DFT results

- EuRhAl4Si2 (P4/mmm): PBEsol density of states within about 0.4 eV of the Fermi energy 0.539 states/eV per atom, DOS spin polarization near E_F 52.73 %, maximum spin magnetic moment on a single atom 6.736 μB
- (10-10) Sc3Ir2In3 surface (P-62m), 6.4 Å thin film: r²SCAN workfunction 3.7 eV
- Mg2Y4MnCrB2 (I4/mmm): MACE-MPA-0 (machine-learned potential) (remark: doubtful: the cell and its end members may not have kept one structure) formation energy referenced to the P4/mmm phases of MgY2CrB and MgY2MnB 2.329 meV/atom
- Hf2Ti4In2C (I4/mmm), (101) surface, 14.7 Å film: HSE06 density of states within about 0.2 eV of the Fermi energy 0.638 states/eV per atom
- HfZrCN (P3m1), S substituting for N (S_N) (site 1 of 3), 1/9 substitution: r²SCAN energy of substitution 1.9 eV
- Ni2AuGa (P4/mmm), Zn substituting for Ga, 1 in 8: HSE06 energy of substitution 0.6 eV
- NbIr (P4/mmm): r²SCAN lattice constant a 2.860 Å, c lattice constant 3.873 Å; vs lab value: a = 2.85, c = 3.861 Å (diffraction)
- tantalum tetratelluride (TaTe4) (C2/c), Mn substituting for Ta (Mn_Ta), 1/6 substitution: LDA (remark: doubtful: the moment doesn't fit the electron count, so bands are partly filled on this k-mesh) total spin magnetic moment of the cell 3.41 μB, maximum spin magnetic moment on a single atom 3.296 μB
- (11-20) ordered Rb0.5Na0.5HgBr3 surface (R-3), 7.1 Å thin film: PBEsol mean nearest-neighbour (NN) spacing 2.698 Å, distance between the top and bottom atomic planes of the slab 6.193 Å, shortest nearest-neighbor distance 2.512 Å
- Ra2TeH2 (I4/mmm): PBEsol static dielectric constant κ 13
- CsAgTeS3 (P21/c), Sb substituting for S (Sb_S) (site 3 of 3), 1/12 substitution: r²SCAN total spin magnetic moment of the cell 1 μB, maximum spin magnetic moment on a single atom 0.312 μB
- alpha-gallium(II) bromide (Pnna): r²SCAN formation energy from the elements -1.0 eV/atom
- Co5Ag3 (Imm2): SevenNet-0 (machine-learned potential) G_Hill 25.67 GPa, Hill-averaged Young's modulus 72.63 GPa, Poisson's ratio (Voigt–Reuss–Hill average) 0.415, longitudinal sound speed in the polycrystalline material 4.334 km/s, polycrystalline shear wave velocity 1.653 km/s, θ_D from elastic constants 233.5 K
- (100) MgTiZn surface (P4/nmm), 7.9 Å thin film: HSE06 (remark: doubtful: it includes the strain energy of another functional's geometry) E_surf 1.4 J m-2
- (11-20) Y2Ni2Te surface (P-6m2), 4.0 Å thin film: r²SCAN workfunction 3.8 eV
- (100) Cu2ZrS3 surface (C2/m), 9.1 Å thin film: HSE06 calculated band gap 2.0 eV